Within OFR2, Ag<sub>2</sub>Pd<sub>2</sub>SbSn [P4mm] is found to have a formation energy of -0.20 eV/atom.

Within GGA-PBEsol, Ge<sub>2</sub>InKO<sub>6</sub> [C2/c] is found to have a static dielectric constant of 8.7.

Within r²SCAN, CaFeGe<sub>2</sub>Mn [I-4m2] (remark: without LO-TO splitting) is found to have a highest zone-center phonon frequency of 255 cm-1.

Ti3Mo2Zr3C8 [P3m1] was studied in BEEF-vdW, where its density of states within about 0.4 eV of the Fermi level equals 0.550 states/eV per atom.

Within HSE, InGa2PAs2 [Cm] is found to have a calculated smallest direct gap of 1.228 eV.

HgMgTe<sub>4</sub>Zn<sub>2</sub> [P3m1] was studied in r²SCAN, where its density equals 5.702 g/cm³, its mean distance to the nearest neighbour equals 2.711 Å, its lattice constant a equals 4.449 Å, its lattice constant c equals 14.72 Å and its mean distance from the Te site to its 4 nearest neighbours equals 2.738 Å.

Within r²SCAN, IrNTi<sub>2</sub> [R-3m] is found to have a lowest optical phonon at the zone centre (negative if imaginary) of 114.0 cm⁻¹, a resistivity from phonons at 300 K (in the basal plane) of 20.94 μΩ cm, a resistivity from phonons at 300 K (along c) of 68.02 μΩ cm, an electron-phonon coupling constant λ of 0.698 and an electrons' mean free path at 300 K of 3.329 nm.

HfCuZn [P-6m2] was studied in HSE, where its calculated band gap equals 0.00 eV.

Within r²SCAN, Cl<sub>4</sub>CuSc [I-4] is found to have a calculated band gap of 2.49 eV.

Br<sub>2</sub>CaClNa [Cmcm] was studied in LDA, where its hole mass (harmonic mean over directions) equals 1.171 m_e.

C<sub>4</sub>HfNb<sub>2</sub>Ta [Pmmm] was studied in r2SCAN+D3(BJ)-ATM, where its formation energy equals -0.84 eV/atom.

Within rigid-ion Morse (force field), ordered Mg<sub>0.5</sub>Zn<sub>0.5</sub>O [R-3m] (uniaxial [0001] strain of +1.6%) is found to have an energy relative to the unstrained cell of 2.103 meV/atom and a uniaxial stress, positive in tension of 4.565 GPa.

Within HSE, Ag<sub>2</sub>InTi [P2/m] (remark: without LO-TO splitting) is found to have a highest zone-center phonon frequency of 217 cm-1.

AsSbZn [P3m1] was studied in r²SCAN, where its density of states within about 0.2 eV of the Fermi level equals 0.365 states/eV per atom and its mean Fermi velocity equals 9.327 10⁵ m/s.

ordered GaAs<sub>0.8</sub>Sb<sub>0.2</sub> [R3m] was studied in HSE, where its calculated smallest direct gap equals 0.409 eV and its hole mass (harmonic mean over directions) equals 0.142 m_e.

Ir3Ga2Al [P4/mmm] (+0.75% biaxial strain in the (001) plane) was studied in HSE, where its energy relative to the unstrained cell equals 1.877 meV/atom and its mean in-plane stress, positive in tension equals 3.050 GPa.

Sc3PdAg2 [P4/mmm] was studied in r2SCAN+SOC, where its density of states within about 0.2 eV of the Fermi level equals 0.706 states/eV per atom.

Al<sub>5</sub>Hf [Cmmm] (uniaxial [001] strain of -1%) was studied in PET-OMat-S (machine-learned potential), where its volume equals 16.9 Å³/atom.

Within GGA-PBEsol, AgScSe<sub>2</sub> [P-3m1] (under 1 GPa pressure) is found to have a lowest optical phonon at the zone centre (negative if imaginary) of 67.35 cm⁻¹, a mean lattice thermal conductivity at 300 K of 1.393 W/(m K), a lattice thermal conductivity across the c axis at 300 K of 1.504 W/(m K), a lattice thermal conductivity along the c axis at 300 K of 1.170 W/(m K) and a mean lattice thermal conductivity at 300 K with a single isotope of each element of 1.396 W/(m K).

In the lab, AuSn2 (Pbca) shows a density of 10.168 g/cm³ (296.9 K, specific gravity of alloy at this composition). AuSn<sub>2</sub> [Fm-3m] was studied in r²SCAN, where its density equals 9.498 g/cm³, its mean distance to the nearest neighbour equals 2.911 Å, its lattice constant a equals 6.722 Å and its mean distance from the Au site to its 8 nearest neighbours equals 2.911 Å.

CSiTi<sub>2</sub> [P4/mmm] was studied in SevenNet-l3i5 (machine-learned potential), where its lowest optical phonon at the zone centre (negative if imaginary) equals -196.2 cm⁻¹.

Within r2SCANh, Ca<sub>2</sub>PdSe [R-3m] is found to have a calculated smallest direct gap of 0.910 eV.

Within HSE, Ag<sub>2</sub>In [Cmcm] (under biaxial strain of +0.75% in the (001) plane) is found to have a calculated band gap of 0.00 eV.

AlRh<sub>3</sub>Sr<sub>2</sub> [R-3m] was studied in GGA-PBEsol, where its resistivity times mean free path, ρλ (in the basal plane) equals 17.62 10⁻¹⁶ Ω m², its resistivity times mean free path, ρλ (along c) equals 17.84 10⁻¹⁶ Ω m², its Poisson's ratio (Hill average) equals 0.322, its longitudinal speed of sound in a polycrystal equals 4.603 km/s, its transverse speed of sound in a polycrystal equals 2.358 km/s and its elastic Debye temperature equals 296.1 K.

L12 InPt<sub>3</sub> [Pm-3m] was studied in HISS, where its density of states within about 0.2 eV of the Fermi level equals 0.535 states/eV per atom and its mean Fermi velocity equals 5.300 10⁵ m/s.

Measurements on CoZr (Pm-3m) find a volume of 16.09 Å³/atom (diffraction). CsCl-type CoZr was studied in r²SCAN (remark: not the ground state), where its volume equals 16.5 Å³/atom.

AgAlSTe [I212121] was studied in GGA-PBEsol (remark: without LO-TO splitting), where its highest zone-center phonon frequency equals 403 cm-1.

Within GGA-PBEsol, InLaZn<sub>4</sub> [Cmmm] (keeping the LaCu<sub>4</sub>In lattice) is found to have an electron-phonon coupling constant λ of 0.242 and an electrons' mean free path at 300 K of 14.33 nm.

Within GGA-PBEsol, Al<sub>2</sub>BiP [I-42d] (+3% axial strain along [001] at fixed cross-section) is found to have a calculated band gap of 0.95 eV.

Within GGA-PBEsol, Al<sub>3</sub>NSb<sub>2</sub> [I-4m2] is found to have a density of states within about 0.2 eV of the Fermi level of 0.210 states/eV per atom.

Pb<sub>2</sub>Se<sub>6</sub>Te [C2/m] was studied in MACE-MPA-0 (machine-learned potential), where its formation energy equals -0.16 eV/atom.

Cs3TeO3F3 [R3] was studied in r²SCAN (remark: doubtful: two programs disagree under PBEsol), where its lattice constant c equals 16.48 Å.